Relaxed structures from a DFT study of interstitial As in HfSiO4 (I41/amd)

They can include metastable forms and reference structures, such as a clean host or a free molecule. Learned potentials proposed many of the starting structures, and made any amorphous part.

A periodic cell (AsHf42O168Si42, charge +3), relaxed in r2SCAN:
253
Lattice="-13.1625 0 5.9708 -6.5812 -13.1625 0 3.2906 3.2906 14.927" pbc="T T T"
O -4.498 -8.279 0.321
Si -3.288 -4.944 0.732
O -6.637 -12.686 1.056
O -6.94 -10.093 1.655
As -5.663 -11.432 1.809
O -3.284 -6.163 1.809
O -3.289 -3.731 1.814
O -9.891 -12.699 1.868
Si -6.587 -4.902 2.241
Hf -3.293 -1.687 2.213
O -5.362 -8.078 2.6
O -1.231 -1.653 2.637
O -7.874 -8.177 2.693
O -5.355 -1.639 2.654
Si -8.043 -9.965 2.973
O -11.935 -11.453 3.312
O -7.802 -4.956 3.323
O -5.373 -4.95 3.318
O -7.988 -11.53 3.448
Si -6.511 -8.079 3.704
Hf -3.281 -4.969 3.72
Si -6.576 -1.628 3.728
Hf -9.881 -4.881 3.751
Hf -9.995 -11.758 3.895
O -9.54 -9.484 4.085
O -9.899 -7.031 4.113
O -3.292 -7.033 4.138
O -3.291 -2.929 4.142
O -9.864 -2.85 4.153
O -3.322 -0.543 4.179
O -6.839 -9.57 4.322
O -13.184 -9.451 4.806
O -13.147 -7.021 4.799
O -6.591 -2.85 4.804
O -0.072 -0.473 4.837
O -6.554 -0.412 4.81
O -6.545 -7.033 4.887
Hf -6.615 -11.633 5.242
Hf -13.204 -11.511 5.244
Si -9.784 -8.238 5.202
Hf -13.166 -4.951 5.217
Hf -6.575 -4.886 5.239
Si -9.872 -1.622 5.218
Si -3.3 -1.764 5.261
O -17.618 -11.52 5.497
O -15.224 -11.528 5.62
O -8.652 -4.952 5.635
O -2.081 -4.956 5.628
O -11.081 -4.935 5.626
O -4.516 -4.947 5.635
O -8.693 -11.61 5.722
O -11.114 -11.537 5.687
O -11.037 -8.332 6.225
O -4.556 -8.282 6.265
O -15.217 -8.207 6.292
O -8.593 -8.212 6.3
O -4.52 -1.699 6.321
O -2.084 -1.702 6.325
O -11.097 -1.624 6.29
O -8.659 -1.625 6.301
Si -16.448 -11.498 6.684
Hf -13.134 -8.229 6.694
Si -3.295 -4.953 6.712
Si -9.872 -4.945 6.717
Hf -13.167 -1.67 6.707
Hf -6.588 -1.625 6.728
Si -9.899 -11.543 6.79
Hf -6.568 -8.15 6.844
O -6.6 -10.276 7.041
O -13.16 -10.294 7.134
O -13.14 -6.16 7.111
O -13.161 -3.725 7.127
O -6.59 -3.699 7.127
O -6.585 0.438 7.139
O 0.005 0.434 7.132
O -6.576 -6.117 7.164
O -16.327 -10.281 7.777
O -9.875 -10.302 7.824
O -9.875 -6.172 7.783
O -3.311 -6.177 7.777
O -9.874 -3.723 7.788
O -3.298 -3.744 7.803
O -9.876 0.441 7.78
O -3.335 0.403 7.848
Si -13.143 -11.508 8.218
Si -6.583 -11.476 8.176
Hf -16.388 -8.218 8.194
Hf -9.864 -8.235 8.229
Hf -3.264 -8.242 8.184
Si -13.157 -4.949 8.201
Si -6.585 -4.891 8.232
Hf -9.872 -1.655 8.203
Hf -3.296 -1.669 8.236
O -14.351 -8.215 8.613
O -11.924 -8.222 8.594
O -7.782 -8.209 8.648
O -5.365 -8.211 8.641
O -11.963 -1.601 8.609
O -7.803 -1.637 8.622
O -5.372 -1.641 8.628
O -1.218 -1.649 8.623
O -14.351 -11.521 9.307
O -11.931 -11.503 9.3
O -14.378 -4.962 9.275
O -11.942 -4.948 9.278
O -7.805 -4.913 9.298
O -5.37 -4.909 9.308
O -1.213 1.681 9.264
O 1.215 1.695 9.253
O -18.547 -11.698 9.462
Si -13.133 -8.223 9.69
Si -6.572 -8.213 9.741
Hf -9.88 -4.937 9.705
Hf -3.298 -4.943 9.698
Si -13.181 -1.66 9.69
Si -6.587 -1.633 9.705
Si -0.001 -1.643 9.701
Hf -3.28 1.638 9.731
Hf -16.37 -11.54 9.756
O -16.494 -9.455 10.09
O -9.846 -9.435 10.128
O -9.852 -7.011 10.119
O -3.297 -7.017 10.072
O -9.888 -2.863 10.103
O -3.29 -2.877 10.13
O -9.854 -0.438 10.111
O -3.283 -0.437 10.134
O -13.144 -9.44 10.767
O -6.581 -9.432 10.802
O -13.141 -7.014 10.774
O -6.58 -6.995 10.808
O -13.16 -2.88 10.761
O -6.584 -2.848 10.784
O -6.58 -0.418 10.786
O 0.003 -0.42 10.771
Si -3.293 -8.24 11.12
Hf -13.133 -11.509 11.204
Si -16.469 -8.25 11.186
Si -9.855 -8.22 11.209
Hf -13.165 -4.942 11.183
Hf -6.587 -4.912 11.203
Si -9.879 -1.655 11.192
Si -3.288 -1.655 11.203
Hf 0.006 1.648 11.177
O -17.677 -11.514 11.626
O -15.234 -11.518 11.606
O -4.508 -4.979 11.634
O -2.078 -4.994 11.624
O -11.092 -4.941 11.6
O -8.656 -4.935 11.613
O 2.073 1.614 11.576
O -4.488 1.661 11.618
O -2.058 1.652 11.607
O -4.503 -8.246 12.219
O -15.253 -8.245 12.26
O -11.072 -8.22 12.282
O -8.645 -8.211 12.312
O -8.664 -1.653 12.272
O -11.101 -1.641 12.265
O -4.503 -1.649 12.284
O -2.073 -1.645 12.284
Hf -13.148 -8.221 12.669
Hf -6.593 -8.208 12.705
Si -3.289 -4.987 12.703
Si -9.879 -4.933 12.68
Hf -13.168 -1.674 12.702
Hf -6.588 -1.621 12.673
Hf 0.005 -1.64 12.681
Si -9.874 1.641 12.69
Si -3.268 1.666 12.693
O -13.152 -10.286 13.087
O -6.585 -10.278 13.113
O -13.175 -6.157 13.093
O -6.561 -6.136 13.121
O -13.177 -3.729 13.09
O -6.592 -3.695 13.092
O -6.568 0.448 13.095
O 0.004 0.439 13.092
O -16.441 -10.303 13.755
O -9.836 -10.281 13.775
O -3.292 -6.185 13.846
O -9.877 -6.142 13.772
O -9.89 -3.719 13.763
O -3.268 -3.736 13.758
O -9.868 0.425 13.765
O -3.276 0.448 13.769
Hf -3.297 -8.341 13.975
Hf -9.854 -8.211 14.2
Si -13.189 -4.942 14.17
Si -6.575 -4.903 14.168
Hf -9.878 -1.645 14.171
Hf -3.287 -1.604 14.156
Si -6.571 1.667 14.173
Si 0 1.653 14.171
O -14.369 -8.221 14.573
O -11.927 -8.215 14.582
O -5.306 -8.234 14.566
O -11.948 -1.658 14.59
O -7.798 -1.603 14.581
O -5.357 -1.608 14.587
O -1.224 -1.649 14.594
O -7.735 -8.113 14.686
O -11.969 -4.93 15.248
O -7.789 1.661 15.248
O -14.396 -4.938 15.258
O -7.804 -4.909 15.255
O -5.371 -4.838 15.265
O -1.206 1.646 15.266
O -5.352 1.671 15.25
O 1.218 1.657 15.254
Si -13.15 -8.211 15.648
Hf -9.933 -4.931 15.64
Hf -3.261 -4.818 15.603
Si -6.58 -1.554 15.645
Hf -9.866 1.625 15.646
Si -6.467 -8.213 15.705
Hf -3.287 1.667 15.675
O -16.453 -9.461 16.041
O -9.842 -9.423 16.09
O -9.88 -6.989 16.089
O -9.848 -2.879 16.085
O -3.324 -2.833 16.078
O -9.879 -0.445 16.073
O -3.289 -0.406 16.087
O -13.152 -9.427 16.729
O -13.156 -6.999 16.732
O -6.603 -2.775 16.734
O -6.212 -6.924 16.792
O -13.172 -2.857 16.755
O -6.564 -0.379 16.756
Hf -6.731 -4.726 17.077
Si -9.868 -8.206 17.161
Hf -13.179 -4.928 17.16
Si -9.869 -1.655 17.158
Hf -6.573 1.677 17.153
O -8.661 -4.981 17.592
O -11.096 -4.925 17.561
O -8.65 1.611 17.554
O -4.498 1.669 17.574
O -15.244 -8.243 18.171
O -11.074 -8.23 18.243
O -11.083 -1.661 18.238
O -8.648 -1.646 18.237
Hf -13.138 -8.22 18.609
Si -9.872 1.578 18.617
Si -9.902 -4.946 18.655
O -6.577 2.867 19.044
O -13.127 -6.15 19.052
O -13.176 -3.718 19.07
O -9.875 0.401 19.733
O -9.877 2.814 19.673
Si -13.143 -4.941 20.137
O -11.945 -1.65 20.552

A periodic cell (AsHf42O168Si42, charge +5), relaxed in r2SCAN:
253
Lattice="-13.1625 0 5.9708 -6.5812 -13.1625 0 3.2906 3.2906 14.927" pbc="T T T"
O -4.491 -8.284 0.322
Si -3.287 -4.95 0.724
O -6.887 -12.775 1.078
O -6.863 -10.124 1.625
O -3.278 -6.165 1.805
O -3.296 -3.74 1.809
O -9.891 -12.695 1.863
As -6.011 -11.604 1.862
Si -6.587 -4.889 2.238
Hf -3.306 -1.711 2.207
O -5.35 -8.067 2.587
O -1.24 -1.704 2.642
O -7.845 -8.211 2.667
O -5.365 -1.632 2.655
Si -8.057 -9.93 3.014
O -11.919 -11.458 3.31
O -7.803 -4.947 3.318
O -5.376 -4.949 3.317
O -7.891 -11.538 3.387
Si -6.484 -8.075 3.7
Hf -3.285 -4.967 3.726
Si -6.589 -1.622 3.727
Hf -9.877 -4.867 3.756
Hf -9.984 -11.778 3.866
O -9.484 -9.509 4.088
O -9.878 -7.046 4.096
O -3.294 -7.029 4.138
O -3.306 -2.93 4.135
O -9.874 -2.815 4.151
O -3.31 -0.548 4.165
O -6.806 -9.582 4.301
O -13.199 -9.479 4.794
O -13.146 -7.045 4.793
O -6.597 -2.841 4.805
O -6.577 -0.399 4.806
O -0.045 -0.446 4.798
O -6.551 -7.034 4.88
Si -9.769 -8.24 5.196
Hf -13.163 -4.981 5.197
Hf -6.573 -4.88 5.235
Si -9.892 -1.591 5.224
Hf -6.604 -11.632 5.275
Hf -13.209 -11.521 5.258
Si -3.301 -1.768 5.257
O -15.467 -11.507 5.565
O -4.519 -4.951 5.636
O -2.084 -4.957 5.627
O -11.081 -4.939 5.617
O -8.656 -4.945 5.626
O -8.693 -11.61 5.675
O -11.12 -11.548 5.664
O -11.035 -8.355 6.198
O -15.22 -8.251 6.288
O -4.558 -8.264 6.273
O -8.58 -8.214 6.292
O -4.525 -1.687 6.309
O -2.077 -1.699 6.309
O -11.114 -1.588 6.304
O -8.671 -1.609 6.299
O -18.079 -11.407 6.392
Hf -13.133 -8.24 6.684
Si -3.297 -4.954 6.713
Si -9.873 -4.949 6.711
Hf -13.183 -1.779 6.703
Hf -6.593 -1.64 6.727
Si -16.421 -11.494 6.842
Si -9.894 -11.547 6.767
Hf -6.56 -8.136 6.854
O -6.595 -10.283 7.033
O -13.203 -10.319 7.113
O -13.143 -6.188 7.103
O -13.159 -3.77 7.122
O -6.592 -3.7 7.122
O -6.635 0.445 7.12
O 0.005 0.442 7.12
O -6.579 -6.114 7.159
O -9.859 -10.304 7.796
O -9.876 -6.181 7.77
O -3.315 -6.172 7.789
O -9.883 -3.728 7.782
O -3.3 -3.741 7.799
O -3.317 0.4 7.822
O -16.337 -10.281 7.884
O -9.796 0.423 7.851
Si -13.13 -11.517 8.219
Si -6.577 -11.474 8.182
Hf -16.377 -8.196 8.216
Hf -9.858 -8.241 8.217
Hf -3.257 -8.234 8.197
Si -13.159 -4.99 8.205
Si -6.588 -4.89 8.231
Hf -9.86 -1.677 8.223
Hf -3.294 -1.67 8.228
O -14.347 -8.223 8.607
O -11.923 -8.246 8.575
O -7.774 -8.214 8.642
O -11.977 -1.588 8.594
O -7.8 -1.647 8.621
O -5.373 -1.627 8.616
O -1.214 -1.647 8.616
O -5.351 -8.211 8.656
O -18.431 -11.663 9.312
O -14.318 -11.519 9.327
O -11.906 -11.512 9.274
O -14.382 -4.973 9.272
O -11.944 -4.963 9.275
O -7.809 -4.91 9.294
O -5.372 -4.913 9.306
O -1.209 1.678 9.261
O 1.22 1.699 9.259
Si -13.126 -8.234 9.681
Si -6.569 -8.215 9.741
Hf -9.88 -4.946 9.703
Hf -3.3 -4.936 9.696
Si -13.184 -1.674 9.689
Si -6.58 -1.632 9.702
Si 0 -1.639 9.697
Hf -3.266 1.634 9.716
Hf -16.298 -11.534 9.785
O -16.489 -9.45 10.122
O -9.845 -9.44 10.11
O -9.856 -7.017 10.104
O -3.234 -7.015 10.103
O -9.896 -2.865 10.101
O -3.29 -2.875 10.123
O -9.856 -0.438 10.131
O -3.278 -0.437 10.121
O -13.14 -9.448 10.761
O -6.588 -9.432 10.806
O -13.138 -7.021 10.761
O -6.59 -6.997 10.807
O -13.15 -2.879 10.769
O -6.576 -2.846 10.781
O -6.578 -0.416 10.783
O 0.01 -0.421 10.771
Si -3.23 -8.237 11.148
Si -16.469 -8.237 11.199
Si -9.867 -8.226 11.191
Hf -13.167 -4.951 11.184
Hf -6.591 -4.907 11.196
Si -9.879 -1.663 11.2
Si -3.284 -1.651 11.196
Hf 0.007 1.643 11.178
Hf -6.526 1.65 11.217
O -17.677 -11.516 11.588
O -15.226 -11.513 11.631
O -4.51 -4.978 11.626
O -2.074 -4.985 11.619
O -11.094 -4.943 11.593
O -8.657 -4.936 11.608
O 2.076 1.625 11.586
O -4.477 1.66 11.608
O -2.052 1.656 11.602
O -4.499 -8.247 12.196
O -15.255 -8.232 12.27
O -11.078 -8.225 12.266
O -8.659 -8.214 12.3
O -8.662 -1.663 12.276
O -11.102 -1.647 12.269
O -4.497 -1.644 12.28
O -2.069 -1.642 12.277
Hf -13.15 -8.223 12.647
Hf -6.64 -8.205 12.671
Si -3.29 -4.982 12.689
Si -9.882 -4.934 12.674
Hf -13.164 -1.687 12.704
Hf -6.583 -1.622 12.67
Hf 0.005 -1.644 12.679
Si -9.886 1.646 12.692
Si -3.261 1.671 12.687
O -13.146 -10.287 13.087
O -6.582 -10.269 13.121
O -13.174 -6.161 13.086
O -6.565 -6.142 13.113
O -13.178 -3.731 13.086
O -6.585 -3.696 13.087
O -6.56 0.447 13.093
O 0.002 0.438 13.087
O -16.467 -10.296 13.757
O -9.837 -10.279 13.771
O -3.303 -6.184 13.834
O -9.88 -6.143 13.767
O -9.891 -3.722 13.761
O -3.258 -3.734 13.751
O -9.887 0.427 13.761
O -3.273 0.454 13.765
Hf -3.449 -8.327 13.952
Hf -3.287 -1.586 14.143
Hf -9.867 -8.211 14.184
Si -13.188 -4.945 14.163
Si -6.57 -4.906 14.156
Hf -9.875 -1.648 14.168
Si -0.006 1.65 14.167
Si -6.57 1.664 14.172
O -14.365 -8.223 14.557
O -11.92 -8.216 14.559
O -5.364 -8.208 14.55
O -11.947 -1.659 14.587
O -1.221 -1.659 14.585
O -7.796 -1.596 14.58
O -5.352 -1.603 14.585
O -7.772 -8.099 14.692
O -11.971 -4.928 15.245
O -7.798 -4.909 15.248
O 1.215 1.632 15.249
O -7.79 1.657 15.247
O -14.392 -4.936 15.257
O -5.363 -4.849 15.257
O -1.208 1.646 15.267
O -5.356 1.667 15.255
Si -13.141 -8.212 15.609
Hf -9.938 -4.931 15.628
Hf -3.239 -4.778 15.577
Si -6.576 -1.545 15.639
Si -6.514 -8.203 15.705
Hf -9.866 1.624 15.651
Hf -3.291 1.669 15.668
O -16.382 -9.459 16.074
O -9.846 -9.426 16.088
O -9.885 -6.988 16.09
O -9.844 -2.884 16.084
O -3.324 -2.821 16.073
O -9.875 -0.444 16.073
O -3.289 -0.396 16.085
O -13.135 -9.419 16.708
O -13.133 -7.006 16.708
O -6.595 -2.767 16.73
O -6.178 -6.93 16.793
O -13.171 -2.855 16.753
O -6.564 -0.377 16.76
Si -9.841 -8.208 17.148
Hf -13.185 -4.908 17.147
Hf -6.732 -4.707 17.055
Hf -6.585 1.665 17.147
Si -9.865 -1.658 17.153
O -8.654 -4.998 17.59
O -11.102 -4.948 17.561
O -8.648 1.61 17.56
O -4.519 1.688 17.584
O -11.045 -8.236 18.248
O -11.078 -1.67 18.237
O -8.643 -1.654 18.233
O -15.222 -8.23 18.294
Hf -13.07 -8.214 18.489
Si -9.902 -4.967 18.646
Si -9.867 1.587 18.624
O -13.198 -6.202 19.064
O -13.16 -3.746 19.061
O -6.652 2.93 19.075
O -9.869 0.396 19.732
O -9.87 2.826 19.69
Si -13.144 -4.968 20.13
O -11.941 -1.658 20.547

A periodic cell (AsHf42O168Si42, charge -2, atomic moments summing to 0.8 μB), relaxed in r2SCAN with forces of up to 0.16 eV/Å left:
253
Lattice="-13.1625 0 5.9708 -6.5812 -13.1625 0 3.2906 3.2906 14.927" pbc="T T T"
O -4.501 -8.237 0.325
Si -3.29 -4.953 0.739
O -6.589 -10.318 1.129
O -3.288 -6.171 1.815
O -3.327 -3.752 1.824
Si -6.584 -11.57 2.225
Si -6.574 -4.946 2.236
Hf -3.343 -1.656 2.221
O -1.087 -2.271 2.532
O -5.354 -8.241 2.65
O -5.433 -1.711 2.606
O -7.783 -8.205 2.675
As -1.476 -0.005 2.951
O -7.791 -4.93 3.314
O -5.361 -4.932 3.32
O -12.003 -11.451 3.36
O -7.658 -10.921 3.45
Hf -9.916 -11.519 3.749
Si -6.557 -8.224 3.748
Hf -9.86 -4.942 3.726
Hf -3.276 -4.916 3.719
Si -6.603 -1.645 3.731
O -9.901 -9.42 4.148
O -9.861 -7.002 4.149
O -3.292 -6.999 4.147
O -9.869 -2.866 4.133
O -3.302 -2.848 4.147
O -3.775 -0.424 4.248
O -13.179 -9.433 4.823
O -13.15 -7.014 4.807
O -6.573 -6.976 4.801
O -6.588 -2.858 4.816
O -6.612 -0.431 4.815
O -6.439 -9.357 4.911
Hf -13.158 -11.514 5.222
Hf -6.56 -11.484 5.225
Si -9.87 -8.217 5.229
Hf -13.138 -4.946 5.218
Hf -6.569 -4.925 5.227
Si -9.872 -1.655 5.22
Si -3.382 -1.629 5.233
O -8.658 -11.558 5.65
O -15.207 -11.52 5.644
O -17.595 -11.41 5.567
O -11.052 -4.967 5.609
O -8.636 -4.929 5.639
O -4.499 -4.921 5.644
O -2.066 -4.931 5.629
O -11.106 -11.444 5.678
O -15.233 -8.225 6.304
O -11.082 -8.218 6.316
O -8.648 -8.22 6.303
O -4.475 -8.186 6.337
O -11.082 -1.694 6.296
O -8.657 -1.647 6.299
O -2.11 -1.572 6.267
O -4.534 -1.751 6.384
Si -16.439 -11.504 6.708
Si -9.87 -11.514 6.726
Hf -13.161 -8.231 6.72
Hf -6.561 -8.208 6.725
Si -9.857 -4.934 6.712
Si -3.276 -4.928 6.715
Hf -13.15 -1.672 6.727
Hf -6.597 -1.641 6.736
O -19.35 -12.665 6.937
O -13.02 -3.8 7.031
O -13.173 -10.294 7.144
O -6.591 -10.284 7.147
O -13.159 -6.181 7.142
O -6.568 -6.141 7.137
O -6.589 -3.712 7.143
O -6.565 0.428 7.141
O -0.02 0.439 7.179
O -16.438 -10.297 7.8
O -9.845 -10.296 7.808
O -9.865 -6.149 7.794
O -3.275 -6.145 7.798
O -9.86 -3.724 7.798
O -3.257 -3.725 7.808
O -9.856 0.431 7.777
O -3.322 0.436 7.812
Si -13.166 -11.515 8.214
Si -6.594 -11.501 8.224
Hf -16.447 -8.23 8.214
Hf -9.869 -8.223 8.21
Hf -3.287 -8.217 8.217
Si -13.143 -4.932 8.194
Si -6.576 -4.928 8.217
Hf -9.897 -1.635 8.209
Hf -3.295 -1.645 8.206
O -14.377 -8.228 8.629
O -11.941 -8.23 8.629
O -7.801 -8.215 8.633
O -5.362 -8.22 8.635
O -11.921 -1.621 8.631
O -7.802 -1.64 8.632
O -1.23 -1.647 8.626
O -5.366 -1.641 8.655
O -18.494 -11.537 9.288
O -14.378 -11.522 9.297
O -11.95 -11.504 9.296
O -14.368 -4.96 9.269
O -11.94 -4.917 9.293
O -7.791 -4.936 9.297
O -5.356 -4.927 9.291
O -1.224 1.666 9.31
O 1.211 1.667 9.295
Hf -16.472 -11.519 9.705
Hf -9.879 -11.515 9.708
Si -13.159 -8.216 9.706
Si -6.584 -8.22 9.709
Hf -9.868 -4.927 9.7
Hf -3.279 -4.93 9.703
Si -13.184 -1.587 9.714
Si -6.589 -1.641 9.714
Si -0.009 -1.644 9.695
O -16.444 -9.432 10.124
O -9.885 -9.44 10.113
O -9.881 -7.003 10.112
O -3.295 -7.007 10.117
O -9.859 -2.862 10.12
O -3.285 -2.862 10.12
O -9.856 -0.424 10.139
O -3.292 -0.423 10.124
O -13.161 -9.435 10.785
O -6.583 -9.439 10.783
O -13.153 -7 10.783
O -6.579 -7.001 10.782
O -6.586 -2.86 10.793
O -13.17 -2.836 10.818
O -6.58 -0.424 10.793
O -0.01 -0.426 10.774
O -12.808 -0.482 10.972
Hf -13.168 -11.512 11.194
Si -16.445 -8.212 11.2
Si -9.878 -8.222 11.187
Si -3.302 -8.224 11.201
Hf -13.16 -4.895 11.187
Hf -6.572 -4.934 11.201
Si -9.858 -1.651 11.208
Si -3.288 -1.644 11.195
Hf -0.009 1.649 11.194
O -17.652 -11.467 11.623
O -15.223 -11.512 11.624
O -11.081 -4.923 11.608
O -8.647 -4.939 11.614
O -4.497 -4.925 11.603
O -2.066 -4.933 11.608
O -2.084 1.638 11.613
O 2.065 1.629 11.591
O -4.514 1.652 11.61
O -15.224 -8.22 12.274
O -11.09 -8.226 12.271
O -8.658 -8.228 12.25
O -4.523 -8.22 12.269
O -11.018 -1.732 12.345
O -4.504 -1.651 12.273
O -8.624 -1.639 12.273
O -2.07 -1.642 12.272
Si -16.442 -11.504 12.696
Hf -13.161 -8.213 12.684
Hf -6.58 -8.224 12.696
Si -9.867 -4.936 12.689
Si -3.284 -4.933 12.689
Hf -13.136 -1.625 12.675
Hf -6.573 -1.644 12.696
Hf 0.007 -1.643 12.68
Si -3.299 1.64 12.691
O -13.162 -10.295 13.104
O -6.618 -10.307 13.092
O -13.159 -6.152 13.104
O -6.545 -6.142 13.093
O -13.159 -3.723 13.105
O -6.572 -3.72 13.111
O -6.576 0.43 13.106
O 0.017 0.426 13.084
O -16.441 -10.292 13.781
O -9.872 -10.303 13.765
O -9.889 -6.157 13.76
O -3.289 -6.146 13.763
O -9.838 -3.737 13.786
O -3.286 -3.716 13.764
O -9.874 0.434 13.767
O -3.315 0.418 13.759
Hf -9.881 -8.229 14.168
Hf -3.257 -8.243 14.194
Si -13.155 -4.935 14.18
Si -6.566 -4.94 14.188
Hf -9.865 -1.656 14.184
Hf -3.287 -1.656 14.184
Si -6.584 1.649 14.18
Si -0.008 1.637 14.172
O -7.82 -8.116 14.516
O -5.396 -8.306 14.633
O -14.383 -8.222 14.594
O -11.957 -8.222 14.588
O -5.361 -1.657 14.595
O -1.209 -1.657 14.578
O -11.939 -1.646 14.61
O -7.79 -1.65 14.596
O -1.246 1.564 15.219
O 1.205 1.665 15.246
O -7.786 -4.956 15.261
O -14.368 -4.94 15.266
O -11.937 -4.933 15.261
O -5.355 -4.94 15.272
O -7.804 1.644 15.255
O -5.373 1.643 15.262
Si -13.168 -8.227 15.673
Si -6.668 -8.249 15.666
Hf -3.283 -4.973 15.681
Hf -9.858 -4.942 15.673
Si -6.576 -1.657 15.676
Hf -9.879 1.645 15.674
Hf -3.3 1.635 15.677
O -16.461 -9.442 16.091
O -9.906 -9.441 16.079
O -9.876 -7.013 16.078
O -9.861 -2.867 16.088
O -3.274 -2.874 16.089
O -3.309 -0.45 16.07
O -9.87 -0.43 16.084
O -7.082 -9.454 16.644
O -13.176 -9.449 16.743
O -13.164 -7.005 16.743
O -6.58 -0.434 16.747
O -6.58 -7.032 16.754
O -13.167 -2.859 16.751
O -6.575 -2.873 16.754
Si -9.884 -8.228 17.165
Hf -6.56 -4.962 17.181
Hf -13.151 -4.933 17.163
Si -9.868 -1.647 17.162
Hf -6.593 1.645 17.164
O -11.076 -4.931 17.573
O -8.648 -4.941 17.576
O -8.667 1.63 17.567
O -4.542 1.65 17.59
O -15.235 -8.224 18.23
O -11.113 -8.231 18.23
O -11.088 -1.651 18.234
O -8.648 -1.646 18.236
Si -9.886 1.635 18.648
Hf -13.161 -8.216 18.655
Si -9.863 -4.94 18.657
O -13.129 -6.13 19.047
O -13.155 -3.712 19.072
O -6.602 2.86 19.076
O -9.88 0.418 19.722
O -9.899 2.857 19.695
Si -13.154 -4.933 20.148
O -11.937 -1.647 20.565
